Computed values

r²SCAN run on Ta2MgBa3O9 [P-3m1] finished: volume = 13.8 Å³ per atom; vs measured: volume 13.65 Å³/atom (diffraction)
optB88-vdW run on UAs2 [P4/nmm] finished: volume = 21.4 Å³ per atom; vs measured: volume 21.15 Å³/atom (diffraction)
rev-vdW-DF2 run on orthorhombic perovskite ZrSrO3 [Pnma] finished: volume = 13.9 Å³ per atom; vs measured: volume 13.79 Å³/atom (diffraction)
GGA-PBE run on EuLi2GeS4 [I-42m] finished: volume = 20.8 Å³ per atom
PBE+D3 run on ZnTa2O6 [P42/mnm] finished: volume = 11.6 Å³ per atom; vs measured: ZnTa2O6 (Pbcn): volume 11.32 Å³/atom (diffraction)
revPBE+D3 run on In3Lu5 [P63/mcm] finished: volume = 26.1 Å³ per atom
r2SCAN0 run on MnEuO3 [Pnma] finished: volume = 11.6 Å³ per atom; vs measured: volume 11.67 Å³/atom (diffraction)
PBE0 run on paramelaconite (Cu4O3) finished: volume = 12.0 Å³ per atom; vs measured: volume 12.09 Å³/atom (diffraction)
HSEsol run on Pt2Er Laves phase finished: volume = 17.8 Å³ per atom; vs measured: volume 18.11 Å³/atom (diffraction)
AM05 run on α-NiS [P63/mmc] finished: volume = 12.7 Å³ per atom; vs measured: volume 13.71 Å³/atom (300 K, diffraction)
r2SCAN+rVV10 run on Cr3B4 [Immm] finished: volume = 8.0 Å³ per atom; vs measured: volume 8.20 Å³/atom (diffraction)
revPBE run on RbBi2 [Fd-3m] finished: volume = 39.6 Å³ per atom